Calculations on AgAlO2 (P63/mmc) with hybrid DFT (HSE06) yield a net magnetic moment of 0.0 μB/atom.
Calculations on Y₃GaO₆ (Cmc2₁) with hybrid DFT (HSE06) yield a lattice thermal conductivity along a at 300 K by the Boltzmann equation in HSE06 of 4.64 W/(m K), a lattice thermal conductivity along b at 300 K by the Boltzmann equation in HSE06 of 3.51 W/(m K), a lattice thermal conductivity along c at 300 K by the Boltzmann equation in HSE06 of 6.24 W/(m K), a free path beyond which half of the heat is carried at 300 K by the Boltzmann equation in HSE06 of 36.3 nm, a mean lattice thermal conductivity with one isotope of each element at 300 K by the Boltzmann equation in HSE06 of 4.80 W/(m K) and a share of the heat-carrying phonons' scattering that is by four-phonon collisions at 300 K by the Boltzmann equation in HSE06 of 5.6 %.
With r2SCAN+rVV10, we obtain for a BaRhPb(010) slab (Pnma) a surface energy of 0.8 J/m2.
With r2SCAN+rVV10, we obtain for HgSbAs (R3m) a density of 7.66 g/cm³, an energy above competing phases of 75 meV/atom, a cohesive energy of 2.13 eV/atom and a states at Fermi level of 0.176 per eV per atom.
With r2SCAN+rVV10, we obtain for wurtzstannite copper cadmium germanium sulfide a volume of 20 Å³/atom. In the lab, it shows a volume of 19.85 Å³/atom (diffraction).
Calculations on ZrTe (zirconium monotelluride) (P-6m2) with r2SCAN+rVV10 yield a bulk modulus of 104 GPa.
Calculations on 3R-NbS2 (R3m) (double counting: following, kelvin: 600) with r2SCAN+DMFT at 600 K, paramagnetic yield a paramagnet's gap by DMFT of 0.0 eV and a mass enhancement by DMFT of 1.18. In the lab, NbS2 (2H, P63/mmc) shows a band gap of 0 eV (a metal, no gap).
With Meep, on r2SCAN+U+rVV10, we obtain for HoCrTeO₆ (P-31c) (gap: own, wavelength: 248, period: 100, width: 30, height: 150) a wire-grid extinction ratio at 248 nm of 5.8 dB and a wire-grid transmittance at 248 nm of 82 %.
With DFT-PBEsol, we obtain for ScNi₂Al (Fm-3m) (wavelength: 633, thickness: 10) a yellowness b* of -1, a chroma C* of 2, a share of sunlight that a flat surface absorbs of 41 %, a transmittance of daylight through a film 10 nm thick of 35 %, a width of the hyperbolic range of photon energy of 0.00 eV and a contrast of the reflectance between polarisations at 633 nm of 0 points.
With the Bethe-Salpeter equation for an X-ray absorption spectrum (on r2SCAN's bands), we obtain for Pr2MoB2O9 (P-1) (remark: at one of O's 9 sites) a cross-section at the first peak of the O K edge by the Bethe-Salpeter equation of 1.49 Mb.
With PBE0, we obtain for NaErF₄ (sodium erbium tetrafluoride) (I4₁/amd) (remark: 4f levels left out) a calculated band gap of 9.9 eV.
With DFT (r2SCAN), we obtain for MAX-phase Mo₂GaC a bulk modulus of 204 GPa.
With DFT-PBEsol, we obtain for a Mg₂VRh₅B₂(210) slab (P4/mbm) a surface energy of 2.3 J/m2.
With r2SCAN+rVV10, we obtain for Th₆PtC₄ (Cmcm) (remark: without scattering by electrons; metallic, and in good metals electrons carry most of the heat; the lattice part leaves out scattering by electrons, so may be too high) a lattice thermal conductivity along a at 300 K by the Boltzmann equation in r2SCAN of 4.67 W/(m K), a lattice thermal conductivity along b at 300 K by the Boltzmann equation in r2SCAN of 2.62 W/(m K), a lattice thermal conductivity along c at 300 K by the Boltzmann equation in r2SCAN of 2.28 W/(m K), a mean lattice thermal conductivity with one isotope of each element at 300 K by the Boltzmann equation in r2SCAN of 3.19 W/(m K) and a lattice thermal conductivity in its best direction at 300 K by the Boltzmann equation in r2SCAN of 4.67 W/(m K).
With DFT (r2SCAN), we obtain for the (101) surface of Sr3CaTi4O12 (C2) a surface energy of 1.2 J/m2.
Calculations on an Y₅Si₃C(0001) slab (P6₃/mcm) with DFT (r2SCAN) yield a surface energy of 1.1 J/m2.